DFT results

Crystal & Symmetry & Case & Theory & Remark & Result & experiment \\
\hline
Li1 P1 Sr1 & P-6m2 & - & LAK & - & calculated least direct gap 1.76 eV & - \\
B1 Be1 H6 K1 & P2$_1$ & - & GGA-PBE & - & volume 11.6 Å³/atom & - \\
B3 C1 K1 & Pnma & - & r²SCAN & - & energy of formation 0.11 eV/atom & - \\
Br7 F3 Nb2 & C2 & - & r2SCAN+rVV10 & - & density 3.88 g/cm³; energy above competing phases 14 meV/atom; cohesive energy 3.91 eV/atom & - \\
Lu1 Ni2 Sc1 & Pmmn & - & r²SCAN & - & energy of formation -0.44 eV/atom & - \\
Ba1 Te3 Tl4 & R-3m & - & r2SCAN+rVV10 & - & energy of formation -0.76 eV/atom & - \\
B-vanadium pentoxide & - & element: H & r2SCAN+U & - & mean binding energy of H in the voids 1.05 eV per atom; swelling on filling with H 2.5 %; H atoms taken up per formula unit 1; energy above rivals once filled with H 37 meV per atom; mean binding energy of the H that fills it 1.05 eV & - \\
BeCN2 & P42/mmc & - & HSE & - & calculated band gap 3.89 eV & - \\
Ag1 S3 Sr1 Y1 & C2/m & - & r2SCAN+rVV10 & - & density 4.52 g/cm³; energy above competing phases 42 meV/atom; cohesive energy 4.97 eV/atom & - \\
LiMnNiSi & P4/nmm & - & r²SCAN & - & density 5.08 g/cm³; energy above competing phases 149 meV/atom; cohesive energy 3.80 eV/atom; states at Fermi level 0.31 per eV per atom & - \\
H1 Mo1 O3 & Cmc2$_1$ & - & rev-vdW-DF2 & - & volume 10.5 Å³/atom & - \\
Au1 Fe1 I1 Se1 & I2$_1$2$_1$2$_1$ & - & GGA-PBE & - & largest atomic moment 3.03 μB; magnetisation 0.00 T; size of the spin polarisation at Fermi level 0.0 %; lead of parallel spins over the best other order -95 meV per magnetic atom & - \\
Ba4 Bi1 K1 P2 & Cmcm & - & r2SCAN+rVV10 & - & density 4.67 g/cm³; cohesive energy 3.47 eV/atom & - \\
Ag$_2$Se (silver selenide) & P4$_2$/m & - & r²SCAN & - & net moment 0.00 μB/atom & - \\
Ba1 Mn2 P2 & P-3m1 & - & r²SCAN & - & largest atomic moment 3.91 μB; magnetisation 0.00 T; lead of parallel spins over the best other order -328.5 meV per magnetic atom & Ba1 Mn2 P2 (ThCr2Si2-type tetragonal, I4/mmm): ordered moment 4.2 μB (powder, for Mn, neutron diffraction) \\
B1 Pt9 & P-31m & - & GGA-PBE & - & energy of formation -0.06 eV/atom & - \\
MgHfO$_3$ (magnesium hafnate) & R3c & - & PBE0 & - & calculated band gap 7.65 eV & - \\
Ba2 H5 Rh1 & P4/nmm & - & r²SCAN & - & volume 16.2 Å³/atom & - \\
Ba1 F1 Rh1 S1 & P4/nmm & no spin & GGA-PBE & - & calculated band gap 0.00 eV & - \\
Cl8 Ga1 W1 & Cmcm & - & r2SCAN+U+rVV10 & the magnetic order is undecided & largest atomic moment 0.60 μB; magnetisation 0.04 T; lead of parallel spins over the best other order 0.0 meV per magnetic atom & - \\
ankerite (CaFe(CO$_3$)$_2$) & - & - & r²SCAN & - & net moment 0.00 μB/atom & - \\
Pb2CrI6 & P-1 & - & r2SCAN+rVV10 & - & volume 39.4 Å³/atom & - \\
insizwaite (platinum dibismuthide) & - & - & r2SCAN+rVV10 & - & shear modulus 36 GPa; Young's modulus 97 GPa & - \\
Fe1 P2 Yb2 & Ibam & - & r²SCAN & - & energy of formation -1.12 eV/atom & - \\